Computed values

MgYCuAsP [Cm] by HSE12+SOC → computed band gap 0.93 eV
TiAs2O6F2 [P-3] by HISS → computed band gap 5.96 eV
Ag2CuIn [I4/mmm], in the unit cell of Pd2CuIn by HSE06 → computed band gap 0.00 eV
InGa4Sb5 [R3m] by HISS → computed band gap 0.69 eV
CuMg2GaS4 [I-4] by HSE06 → computed band gap 2.97 eV
TaNbPdNi [P4mm] by LDA → computed band gap 0.00 eV
CdLa2SiO6 [R-3] by sX-LDA → computed band gap 5.37 eV
alpha-dilithium oxide, +4.5% uniaxial deformation along [001], cell otherwise fixed by HSE06 → computed band gap 6.46 eV; vs measured: unstrained Li2O (Fm-3m): band gap = 8.0 eV (single crystal)
Mg2PN3 [Cmc21], +2% biaxial strain in the (100) plane by HSE06 → computed band gap 4.85 eV; vs measured: unstrained Mg2PN3 (Cmc21): band gap = 5.0 eV (powder, diffuse reflectance)
SnVTe4 [P-6m2] by rVV10 → computed band gap 0.00 eV
CdGa2Se2Te2 [C2] by r²SCANh → computed band gap 2.05 eV
TiFe2Co2Au [Imm2], +2% biaxial strain in the (001) plane, other dimensions held by MVS (remark: doubtful) → computed band gap 0.00 eV
TiPtSi [F-43m], pressurized to 6 GPa by r2SCAN → computed band gap 1.12 eV
CaSnTe2 [R-3m] by HSE06 → computed band gap 1.54 eV
Ca5MgSSe5 [Cm] by evGW@r²SCAN → computed band gap 4.46 eV
orthorhombic zinc monoarsenide, pressurized to 16 GPa by mBJ → computed band gap 0.67 eV; vs measured: ZnAs (Pbca) at ambient pressure: band gap = 0.9 eV (diffuse reflectance)